Simulation summary

When monoclinic Ta2VMn [P2/m, #10] (+1% (001) biaxial strain) is calculated with SCAN, the DOS near E_F (about ±0.2 eV) is 0.926 states/eV per atom and the Fermi velocity averaged over the Fermi surface is 3.906 10⁵ m/s. We ran LDA on trigonal Ti2SSe3 [P3m1, #156] (remark: doubtful) and found that its DOS near E_F (about ±0.2 eV) is 0.329 states/eV per atom. When rhombohedral InGaAsSb [R3m, #160] (+1.2% (0001) biaxial strain) is calculated with MACE-MPA-0 (machine-learned potential), the mean atomic volume is 30.7 Å^3/atom. When ScAlO3 [C2/c] is calculated with rigid-ion Morse (force field), the mean atomic volume is 9.8 Å^3/atom. In the lab, ScAlO3 (Pnma) shows a volume of 9.30 Å³/atom (283 K, diffraction). When hexagonal Hg2Ga [P-62m, #189] (keeping the Ag2Ga lattice) is calculated with PBEsol, the computed band gap E_g is 0.00 eV. We ran rVV10 on trigonal WMo3S4Te4 [P3m1, #156] and found that its mean atomic volume is 22.2 Å^3/atom. When hexagonal gallium telluride is calculated with r2SCAN+rVV10, the mean atomic volume is 30.4 Å^3/atom. When GaTe (C2/m) is measured, the volume is 29.94 Å³/atom (diffraction). We ran PBEsol on tetragonal Sr2HfTiO6 [I4/m, #87] (-0.5% (001) biaxial strain) and found that its mean atomic volume is 12.5 Å^3/atom. When hexagonal ZrMn6Si6 [P6/mmm, #191] is calculated with PBE, the lattice parameter along the a axis is 4.976 Å and the c-axis lattice parameter is 7.849 Å. We ran rev-vdW-DF2 on hexagonal germanium carbide [P63/mmc, #194] (remark: doubtful) and found that its hole conductivity effective mass (directional harmonic mean) is 0.450 m0. When W3MoS4Te4 [P3m1] (+2% biaxial strain in the (0001) plane, other dimensions held) is calculated with rev-vdW-DF2, the computed band gap E_g is 0.00 eV. When an isolated sheet of molybdenum trioxide (+2% in-plane biaxial strain) is calculated with PBEsol, the energy difference ΔE with respect to the unstrained lattice is 6.418 meV atom⁻¹ and the mean normal membrane stress (tension positive) is 2.915 N/m. When orthorhombic HfZrN [Cmmm, #65] is calculated with SevenNet-l3i5 (machine-learned potential), the polycrystalline shear modulus in the Voigt-Reuss-Hill approximation is 56.15 GPa and the polycrystalline Young's modulus (Hill) is 151.9 GPa. We ran PBE on tetragonal Sc2Ru3Fe3C2 [P-4m2, #115] and found that its minimum optical phonon frequency ω_min at the Γ point (imaginary modes negative) is 114.8 cm^-1. We ran PBE on orthorhombic Ta4CoPt6Ge2 [Pbam, #55] and found that its lattice parameter along the a axis is 6.424 Å, its unit-cell parameter b is 16.63 Å and its c-axis lattice parameter is 3.880 Å. When orthorhombic NbMoCSi [Pmn21, #31] is calculated with PBEsol, the mean atomic volume is 12.9 Å^3/atom.